Computed values

compound & symmetry & system & experiment & theory & remark & result \\
\hline
brookite titanium dioxide & - & - & - & DFT-HSE06 & - & lowest zone-center optical phonon frequency (negative if imaginary) 123.8 1/cm \\
RbMgSbI6 & P312 & at 8 GPa & - & DFT-HSE06 & - & atomic volume 34.0 A^3/atom \\
ordered ZnS$_{0.25}$Te$_{0.75}$ & R3m & - & - & GW (G₀W₀@HSE06) & - & calculated minimum direct band gap 1.809 eV \\
PtS (platinum(II) sulfide) & P4$_2$/m & +0.75% biaxial strain in the (001) plane & - & SevenNet-l3i5 (machine-learned potential) & without LO-TO splitting & highest phonon wavenumber at q = 0 (without LO–TO splitting) 412 1/cm \\
rutile MgF2 & P42/mnm & started as rutile & band gap 12.0 eV & DFT-HSE06 & - & calculated minimum direct band gap 9.518 eV \\
double perovskite tricalcium tungstate & - & +1.2% biaxial strain in the (100) plane & unstrained Ca3WO6 (P21/c): highest zone-centre phonon 810 cm⁻¹ (polycrystal, Raman) & DFT-PBEsol & without LO-TO splitting & highest phonon wavenumber at q = 0 (without LO–TO splitting) 787 1/cm \\
Co$_3$GeAl$_2$ & P4/mmm & - & - & HSEsol & - & lowest zone-center optical phonon frequency (negative if imaginary) 123.6 1/cm \\
Cs2LiBiCl6 & Fm-3m & - & - & DFT-HSE06 & - & lowest zone-center optical phonon frequency (negative if imaginary) 29.77 1/cm \\
Fe2Mn2Al & R-3m & - & - & DFT-r2SCAN & - & formation energy per atom -0.08 eV per atom \\
TlLiCd$_3$O$_4$ & Cm & - & - & DFT-PBEsol & - & atomic volume 15.0 A^3/atom \\
ZrIn$_2$Al & I4/mmm & on the lattice of ZrIn2Ga & - & SCAN+rVV10 & - & electronic density of states near the Fermi level (within about 0.2 eV) 0.296 states/eV per atom; mean Fermi velocity ⟨v$_F$⟩ 7.211 10⁵ m/s \\
ordered PdIn$_{0.5}$Al$_{0.5}$ & Fm$\bar{3}$m & - & - & DFT-PBEsol & - & lowest zone-center optical phonon frequency (negative if imaginary) 108.1 1/cm; electronic mean free path at T = 300 K 10.03 nm \\
Zr$_2$SnAsTe$_2$ & P$\bar{4}$m2 & - & - & r²SCAN+D3(BJ) & without LO-TO splitting & highest phonon wavenumber at q = 0 (without LO–TO splitting) 218 1/cm \\
Nb$_2$CSi & P6$_3$/mmc & - & - & DFT-r2SCAN & - & lowest zone-center optical phonon frequency (negative if imaginary) 113.6 1/cm \\
CsRbAu$_2$O$_4$ & Amm2 & - & - & DFT-r2SCAN & - & electron effective mass m* 1.76 m0 \\
GaAlSeS & P3m1 & -1% biaxial strain in the (0001) plane & - & DD-r²SCANH & - & calculated minimum direct band gap 3.443 eV \\
ZnMoN$_2$ & P6$_3$/mmc & +0.5% biaxial strain in the (0001) plane & - & DFT-HSE06 & - & calculated bandgap 0.98 eV \\
NaZn$_2$AlTe$_4$ & I$\bar{4}$2m & - & - & DFT-PBEsol & without LO-TO splitting & highest phonon wavenumber at q = 0 (without LO–TO splitting) 311 1/cm \\
ordered InP$_{0.5}$Sb$_{0.5}$ & Cm & - & - & OFR2 & - & atomic volume 29.6 A^3/atom \\
Cu2ZnGeS3Te & Cm & +3% shear strain between [001] and [010] & - & HISS+SOC & - & calculated minimum direct band gap 1.728 eV; strain energy 2.279 meV atom⁻¹; shear stress 1.181 GPa \\
ordered Mg$_{0.25}$Hg$_{0.75}$S & P3m1 & - & - & GLLB-SC & - & electron effective mass m* 0.09 m0 \\
PtPd2 & Cmcm & -4.5% uniaxial strain along [001] & - & DFT-r2SCAN & - & atomic volume 15.0 A^3/atom \\
KRhSe$_2$ & P$\bar{3}$m1 & - & - & PET-OMat-S (machine-learned potential) & - & lowest zone-center optical phonon frequency (negative if imaginary) 90.87 1/cm; κ$_l$,avg (300 K) 6.418 W m-1 K-1; in-plane (⊥ c) lattice thermal conductivity at 300 K 8.617 W m-1 K-1; κ$_L$ along the c axis at 300 K 2.020 W m-1 K-1; isotopically pure lattice thermal conductivity κ$_{pure}$ at 300 K, averaged over x, y and z 6.579 W m-1 K-1 \\
MoWTi2Si4 & Pmm2, orthorhombic & - & - & DFT-HSE06 & doubtful: it includes the strain energy of another functional's geometry & formation energy per atom -0.32 eV per atom \\
RbK2InCl4 & P2/m, No. 10 & - & - & DFT-PBEsol & - & compression modulus 19 GPa \\
Na$_4$BaSb$_2$ & R$\bar{3}$m & - & - & MVS & - & electron effective mass m* 0.43 m0 \\
PtPdSe$_4$ & C2/m & -1.5% biaxial strain in the (100) plane & - & r²SCAN+D3(BJ) & - & longest Pt bond length in the first coordination shell 2.506 Å; (100) out-of-plane strain 2.732 % \\
La$_2$S$_3$ (lanthanum sulfide) & C2/m & - & La2S3 (phase not stated): band gap 2.91 eV & optB88-vdW & - & calculated bandgap 1.91 eV \\
In$_3$GaP$_3$Sb & R3m & +3% uniaxial strain along [1-100] & - & DFT-r2SCAN & - & atomic volume 26.9 A^3/atom \\
Na$_3$InP$_2$ & Ibam & - & Na3InP2 (P21/c): band gap 1.37 eV (powder, UV-Vis reflectance) & DFT-HSE06 & - & calculated bandgap 1.52 eV \\
RbY$_2$TlS$_4$ & P$\bar{6}$m2 & - & - & DFT-HSE06 & - & lowest zone-center optical phonon frequency (negative if imaginary) 37.96 1/cm \\
CoMoN$_2$ & P6$_3$/mmc & on the lattice of CdMoN2 & - & SevenNet-0 (machine-learned potential) & - & lowest zone-center optical phonon frequency (negative if imaginary) -358.3 1/cm \\